LaInTe2 (R3m)
functional: r2SCAN
εs: 29

skutterudite CoSb3, at 1 GPa
functional: r2SCAN
mean atomic volume: 23 Å³/atom
measured: CoSb3 (Im-3) at ambient pressure: volume = 23.05 Å³/atom (diffraction)

Ag2HfBr5Cl (Cm)
functional: rVV10
remark: doubtful
mh* (harmonic average over directions): 1.475 mₑ

MnCuPtAu (Pmmm)
functional: PET-OMat-S (machine-learned potential)
GH: 58.31 GPa
Hill-averaged Young's modulus: 155.3 GPa
frequency of the highest optical mode at Γ in the computed cell: 227.7 cm-1
ν_VRH: 0.332
longitudinal wave speed cL in a polycrystal: 4.045 km s⁻¹
isotropic aggregate VS: 2.028 km s⁻¹

SrZnSn (P63/mmc)
functional: optB88-vdW
mean density of states in a window of roughly ±0.2 eV centred on EF: 0.206 states/eV per atom

ordered CdS0.25Te0.75 (R3m)
functional: PBEsol
formation energy: -0.4 eV per atom

WNb5 (C2/m)
functional: r2SCAN
remark: without LO-TO splitting
ω_max(Γ): 218 cm-1

SrAuSn (P63/mmc)
functional: OFR2
mean atomic volume: 27 Å³/atom
measured: SrAuSn (Pnma): volume = 25.91 Å³/atom (diffraction)

Ru2Si3 (P63/mmc)
functional: HSE06
formation energy: -0.4 eV per atom

LaAgSeS (P3m1)
functional: HSEsol
incompressibility: 58 GPa

PbMg4Te2Se3 (Cm)
functional: HSE06
remark: doubtful
mh* (harmonic average over directions): 1.383 mₑ

MnAu4 (C2/m)
functional: WC
remark: not the ground state
mean density of states in a window of roughly ±0.4 eV centred on EF: 0.390 states/eV per atom
largest single-site spin moment (m_max): 4.025 Bohr magnetons
measured: MnAu4 (I4/m): ordered moment = 4.15 μB (for Mn)